Crystal; Space group; System; Method; V/N [Å^3/atom]; experimental value
AgCrP2Se6; C2, monoclinic; -; rev-vdW-DF2; 23.2; -
GeO7Sc2Si; Cm, monoclinic; (010)-plane biaxial strain: +1.6%; DFT-PBE; 12.5; -
rock-salt vanadium carbide; -; -; optB88-vdW; 9.1; volume 9.14 Å³/atom (diffraction)
cubic BTO; Pm-3m, cubic; -; DFT-r2SCAN; 12.7; volume 13.14 Å³/atom (298 K, diffraction)
AlGaO3; R3c, rhombohedral; -; PET-OMat-S (machine-learned potential); 9.4; -
AlGa2N4Y; Pm, monoclinic; -; DFT-PBEsol; 12.6; -
Pt2Ni2SiGe3; Pm; -1.5% biaxial strain in the (010) plane; DFT-PBEsol; 14.3; -
AlB4N3As2; Cm; at 3 GPa; rev-vdW-DF2; 12.2; -
ordered Cu3Sn0.5Si0.25Ge0.25; Fmm2, orthorhombic; (010)-plane biaxial strain: -1%; MACE-MPA-0 (machine-learned potential); 13.4; -
PdPtS2Se2; P-1, triclinic; -3% uniaxial strain parallel to [001]; rev-vdW-DF2; 20.6; -
InGa2AlO6; Cm; at 12 GPa; MACE-MPA-0+D3(BJ) (machine-learned potential); 10.0; -
ordered Hf0.6Zr0.4N; R-3m, rhombohedral; (0001)-plane biaxial strain: -0.5%; MACE-MPA-0 (machine-learned potential); 11.8; -
MoS2Se2Ta; P3m1, trigonal; (0001)-plane biaxial strain: +1.5%; rev-vdW-DF2; 20.6; -
hexagonal-diamond germanium; P6_3/mmc, hexagonal; -; GFN1-xTB (tight binding); 24.3; Ge (Fd-3m): volume 22.63 Å³/atom (298 K, diffraction)
VSeTe; P-6m2; P-6m2 order with 30% unlike pairs; DFT (LDA); 21.3; -
GeSiSn; Imm2, orthorhombic; (100)-plane biaxial strain: -0.8%; GFN1-xTB (tight binding); 25.5; -
Au2CdGeRu2; P-6m2, hexagonal; -; DFT-PBE; 16.4; -
Al4N3P; Pm, monoclinic; (001)-plane biaxial strain: +1.5%; DFT-PBE; 13.0; -
PbBrI; F-43m; at 4 GPa; DFT-PBEsol; 32.5; -
MgCdPb2O4; P4mm; -; r²SCAN+rVV10; 15.9; -
As2Cd2Sr; P-3m1, trigonal; -; MACE-MPA-0 (machine-learned potential); 26.5; -
aluminum antimonide; -; -; r²SCAN+D3(BJ); 29.0; volume 28.86 Å³/atom (diffraction)
Al2SeS; P-6m2; -; PBE+D4; 22.8; -
silicon carbide; R-3m, rhombohedral; +1.6% uniaxial strain parallel to [11-20]; MEAM (force field); 9.9; unstrained SiC (R3m): volume 10.33 Å³/atom (diffraction)
Al2As3Ga; P3m1, trigonal; (0001)-plane biaxial strain: +1%; revPBE+D3(BJ); 22.8; -
wurtzite gallium antimonide; P6_3mc, hexagonal; -; DFT (LDA); 28.1; -
InGa3Al2P6; Cm; -; DFT-r2SCAN; 21.2; -
GaInS3; R-3, rhombohedral; +1.5% uniaxial strain parallel to [0001]; r²SCAN+D3(BJ); 20.1; -
Al3Ga4P7; R3m, rhombohedral; (0001)-plane biaxial strain: +1%; GFN1-xTB (tight binding); 22.3; -
In3GaN4; Cm; -; SevenNet-l3i5+D3(BJ) (machine-learned potential); 14.6; -
ordered GaTe0.25Se0.25S0.5; P3m1, trigonal; -; PET-MAD-S 1.6+D3(BJ) (machine-learned potential); 24.2; -
PbBi2ZrO6; R3; R3 order with 80% unlike pairs; SevenNet-0+D3(BJ) (machine-learned potential); 16.1; -